Computed values

Experiment gives ZrLi2F6 (P-31m) a volume of 11.12 Å³/atom (diffraction). We ran r2SCAN+D3(BJ) on trigonal ZrLi2F6 and found that its V/N is 10.8 A^3/atom.

We ran DFT-PBEsol on chalcopyrite CuBSe2 and found that its E_form is -0.13 eV/atom.

We ran DFT-PBEsol on TiScP2 (No. 123) and found that its lowest optical phonon frequency at Γ (imaginary shown as negative) is 151.6 cm⁻¹, its e-ph resistivity at 300 K (I ∥ ab) is 35.19 μΩ·cm, its ρph(300 K) along c is 20.90 μΩ·cm, its electron-phonon coupling parameter is 0.476 and its mean free path of electrons at 300 K is 4.963 nm.

When V4I3Br5 (No. 8) is calculated with MACE-MPA-0+D3(BJ) (machine-learned potential) (remark: not the ground state), the isotropic shear modulus μ (Hill approximation) is 10.06 GPa, the E_VRH is 24.27 GPa, the maximum zone-centre vibrational frequency of the computational cell is 232.9 cm⁻¹, the energy relative to the composition-weighted average of VI2 and VBr2 in their P-3m1 forms is 13.41 meV atom⁻¹ and the Poisson's ratio (Voigt–Reuss–Hill average) is 0.207.

When ZnHg3Se4 (No. 38) (2 GPa) is calculated with PET-OMat-S (machine-learned potential), the lowest optical phonon frequency at Γ (imaginary shown as negative) is 15.00 cm⁻¹.

When Ba3Be3AsP2H3 (R3) is calculated with SG4, the mean electronic dielectric constant ε∞ is 9.489, the static refractive index n(0) averaged over directions is 3.080 and the optical birefringence (extraordinary minus ordinary) is -0.151.

When IrClBr3 (No. 9) is calculated with HSE06+D3(BJ), the V/N is 25.9 A^3/atom.

When SiS2 (I-42d) is measured, the volume is 21.34 Å³/atom (diffraction). When CdI2-type SiS2 (No. 164) is calculated with PET-OMAD-S+D3(BJ) (machine-learned potential), the V/N is 16.8 A^3/atom.

When SnCr3Ge2 (No. 191) is calculated with PBEsol+SOC, the D(E) averaged from about 0.2 eV below to about 0.2 eV above EF is 0.922 states/eV per atom.

We ran SCAN+rVV10 on Mg2ScWS6 (R3) and found that its theoretical bandgap energy is 0.00 eV.

We ran DFT-r2SCAN on InAl7As5Bi3 (R3m) (on the lattice of InAl7As5Sb3) and found that its ⟨dNN⟩ is 2.495 Å and its mean distance between the bismuth site and the 4 closest atoms is 2.663 Å.

When O1-NiO2 (No. 164) (+1.5% axial strain in the [1-100] direction) is calculated with r2SCAN+D3(BJ), the lowest optical phonon frequency at Γ (imaginary shown as negative) is 522.5 cm⁻¹, the Tr(κL)/3 at 300 K is 235.4 W/mK, the lattice thermal conductivity κ⊥ (normal to c) at 300 K is 351.0 W/mK, the phonon thermal conductivity along the c-axis at 300 K is 4.132 W/mK and the mean phonon thermal conductivity κph at 300 K, excluding phonon-isotope scattering is 283.5 W/mK.

We ran DFT-HSE06 on Mo5Ta (No. 65) and found that its D(E) averaged from about 0.2 eV below to about 0.2 eV above EF is 0.399 states/eV per atom.

When BSiAsN4 (No. 146) is calculated with DD-RSH-CAM, the theoretical bandgap energy is 6.78 eV.

We ran DFT-PBEsol on WRuIrRh (F222) and found that its theoretical bandgap energy is 0.00 eV.

We ran r2SCAN+SOC on In2AsN (P4/mmm) (at 8 GPa) and found that its V/N is 16.9 A^3/atom.

When Pb2SnBr6 (R-3m) (at 4 GPa) is calculated with r2SCAN+rVV10 (remark: without LO-TO splitting), the ω_max(Γ) is 185 cm⁻¹.

When Ga3BP4 (No. 115) is calculated with DFT-PBEsol, the hole conductivity effective mass (directional harmonic mean) is 0.231 m0, the isotropic shear modulus μ (Hill approximation) is 63.11 GPa, the E_VRH is 156.2 GPa, the second-order elastic constant C11 is 188.4 GPa and the second-order elastic constant C12 is 36.61 GPa.

We ran DFT-PBEsol on BiK2IO6 (No. 225) and found that its isotropic shear modulus μ (Hill approximation) is 60.46 GPa, its E_VRH is 154.3 GPa, its second-order elastic constant C11 is 244.5 GPa, its second-order elastic constant C12 is 49.76 GPa, its second-order elastic constant C44 is 43.50 GPa and its Poisson's ratio (Voigt–Reuss–Hill average) is 0.276.

In the lab, unstrained Si (Ia-3) shows a thermal conductivity of 20 W/(m K) (polycrystal, 300 K, measured total). When BC8 Si (+2.4% axial strain in the [111] direction) is calculated with DFT-r2SCAN (remark: metallic, and in good metals electrons carry most of the heat; the lattice part leaves out scattering by electrons, so may be too high), the lowest optical phonon frequency at Γ (imaginary shown as negative) is 174.3 cm⁻¹, the Tr(κL)/3 at 300 K is 33.90 W/mK, the lattice thermal conductivity κ⊥ (normal to c) at 300 K is 32.89 W/mK, the phonon thermal conductivity along the c-axis at 300 K is 35.91 W/mK and the mean phonon thermal conductivity κph at 300 K, excluding phonon-isotope scattering is 35.03 W/mK.

We ran AM05 on Mg2Ag2Sr3P4 (No. 164) and found that its effective mass of electrons is 0.39 m0.

When unstrained CdS (phase not stated) is measured, the band gap is 2.42 eV (direct, bulk). When CdS (No. 136) (-3.6% axial strain in the [110] direction) is calculated with evGW@r2SCAN, the theoretical bandgap energy is 2.52 eV.

When CuP (No. 63) (with the lattice vectors of RuP) is calculated with rev-vdW-DF2 (remark: doubtful), the mean Fermi speed is 7.057 10⁵ m/s.

We ran DFT-PBEsol on LiLaCaS3 (No. 12) (with the lattice vectors of CaYLiS3) and found that its static dielectric constant ε0 is 18.5.